First-principles data

1. CaMgRa2Se4 in P2/m, no. 10: r2SCAN (remark: doubtful) mean electron mass 0.44 m_e
2. InWTi2 in P4/mmm, no. 123: HSE06 bulk modulus 150 GPa
3. ordered PtSe1.5Te0.5 in P3m1, no. 156, +2% strain along [1-100], no Poisson relaxation: HISS density of states within about 0.2 eV of the Fermi level 0.128 states/eV per atom
4. PtTiSi in F-43m, no. 216: TASK theoretical smallest direct gap 2.207 eV
5. AlCo2Mn in Fm-3m, no. 225, (001) biaxial strain, ε = +1.6%: r²SCAN+rVV10 density of states within about 0.2 eV of the Fermi level 0.605 states/eV per atom, mean Fermi velocity 1.843 10⁵ m/s, spin polarisation near the Fermi level 25.15 %, largest spin moment on one atom 2.929 μB, energy relative to the unstrained cell 5.040 meV/atom, mean in-plane stress, positive in tension 4.503 GPa
6. Li2SrSnTeSe3 in Cm: BLYP (remark: doubtful: it relaxed to a cell whose proportions differ from the given one's by over 8%) hole mass (harmonic mean over directions) 0.948 m_e, energy of mixing from Li2SrSnSe4 and Li2SrSnTe4 in the I-42m structure 7.720 meV/atom
7. NiMg2O3 in Immm, no. 71, -1.5% strain along [100], no Poisson relaxation: PBE0-1/3 theoretical band gap 7.33 eV
8. Ag2FePd3 in P4/mmm, no. 123: EAM (force field) (remark: doubtful: it relaxed to a cell whose proportions differ from the given one's by over 8%; without LO-TO splitting) top optical phonon 239 cm-1
9. ZrTi2O6 in Cm: r²SCAN+D3(BJ)-ATM mean electronic relative permittivity 5.390, long-wavelength refractive index (mean over directions) 2.322
10. BaMg2As2 in Fddd: PET-OMAD-S (machine-learned potential) volume 27.1 Å³/atom
11. Al3PSb2 in Imm2, no. 44: HSE06 theoretical band gap 1.52 eV
12. ordered Cd0.25Zn0.75Se0.25Te0.75 in R3m, no. 160: N12 bulk modulus 48 GPa
13. GdSbO4 in P2/c, no. 13: optB86b-vdW+U largest spin moment on one atom 6.841 μB
14. CoAuNa2O4 in Cm, no. 8, (100) biaxial strain, ε = +0.75%: HSE06 highest zone-centre vibration of the computed cell 694.9 cm⁻¹, largest spin moment on one atom 1.741 μB, energy relative to the unstrained cell 0.486 meV/atom, mean in-plane stress, positive in tension 0.713 GPa
15. AgCo2Zr2 in Immm, no. 71, (001) biaxial strain, ε = -1.5%: PBEsol volume 15.7 Å³/atom
16. GaZn2SrGe in Fmm2, no. 42: PET-OMat-S (machine-learned potential) volume 20.8 Å³/atom
17. GaAl5 in Cmmm, no. 65: SG4 volume 16.3 Å³/atom
18. ordered Sc0.5In0.25Al0.25N in P3m1, no. 156, lattice parameters set to Sc2GaAlN4 values: DD-PBE0 theoretical smallest direct gap 3.347 eV
19. NaGeSb in R3m, no. 160: LDA shear modulus (Hill average) 17.51 GPa, Young's modulus (Hill average) 44.53 GPa, elastic constant C11 72.73 GPa, elastic constant C12 19.75 GPa, elastic constant C13 20.43 GPa, elastic constant C33 38.66 GPa
20. ordered In0.25Ga0.75Te0.5S0.5 in P3m1, no. 156: rVV10 energy of formation -0.42 eV/atom
21. Al4CdSb4Se in R3m, no. 160: HSE12+SOC theoretical band gap 1.54 eV
22. Ag3Ga in Pm-3m, +0.8% biaxial strain in the (111) plane: WC+SOC density of states within about 0.2 eV of the Fermi level 0.323 states/eV per atom, mean Fermi velocity 11.07 10⁵ m/s
23. AuBiS2 in R-3m: r²SCAN+D4 volume 28.2 Å³/atom
24. Ga3In3SeS2Te3 in P1, no. 1: rVV10 volume 29.1 Å³/atom
25. BaSi2 in P6/mmm: r2SCAN volume 25.0 Å³/atom; vs observed: volume 26.87 Å³/atom (diffraction)
26. MoGeSi in I4mm, no. 107: HSE06 lowest optical phonon at the zone centre (negative if imaginary) 200.4 cm⁻¹
27. RuNb3 in Fm-3m, no. 225, at 5 gigapascals: HISS volume 16.0 Å³/atom
28. GaSc2N3 in Pmmn, no. 59, lattice parameters set to Sc2AlN3 values: B1WC theoretical smallest direct gap 1.756 eV
29. SnInAg2Ba in I-4m2, no. 119: LDA theoretical band gap 0.00 eV
30. AgIr2Y2 in Immm, no. 71: r2SCAN volume 20.7 Å³/atom
31. HfGeO4 in I41/amd: r2SCAN static permittivity 13.6
32. Nb4CP2N in P-3m1, no. 164: PET-OMat-S (machine-learned potential) shear modulus (Hill average) 92.04 GPa, Young's modulus (Hill average) 239.9 GPa, elastic constant C11 298.7 GPa, elastic constant C12 111.9 GPa, elastic constant C13 185.6 GPa, elastic constant C33 275.2 GPa